Calculated properties

GGA-PBEsol run on KSbO2 (space group No. 166) finished: energy of formation = -1.2 eV/atom
LDA run on ZnPbO2 (space group No. 99), uniaxially strained by -2% along [100] finished: energy relative to the unstrained cell = 0.307 meV/atom, uniaxial stress, positive in tension = -0.367 GPa
HSE06@PBE run on Al3P2As (space group No. 20) finished: calculated band gap = 2.2 eV
LDA run on TiSnS2Se2, sheet, +1% biaxial strain in its plane finished: density of states within about 0.2 eV of the Fermi level = 0.164 states/eV per atom, energy relative to the unstrained cell = 1.768 meV/atom, mean in-plane stress, positive in tension = 0.843 N/m
GGA-PBE run on NaLiNb2O6 (space group R3), +0.8% biaxial strain in the (0001) plane finished: volume = 13 Å³/atom
CHGNet 0.3.0 (machine-learned potential) run on GeSi3 (space group No. 156), biaxially strained by -3% in the (0001) plane (remark: without LO-TO splitting) finished: top optical phonon = 361 cm-1; vs observed: Si0.75Ge0.25 (diamond-type random alloy, Fd-3m): highest zone-centre phonon = 502 cm⁻¹ (film, 300 K, Raman scattering)
PBE+D3 run on CsCl-type MgAg, at a pressure of 12 GPa finished: density of states within about 0.2 eV of the Fermi level = 0.254 states/eV per atom, mean Fermi velocity = 13.92 10⁵ m/s
rSCAN run on SnZnS2 (space group No. 123) finished: mean Fermi velocity = 8.425 10⁵ m/s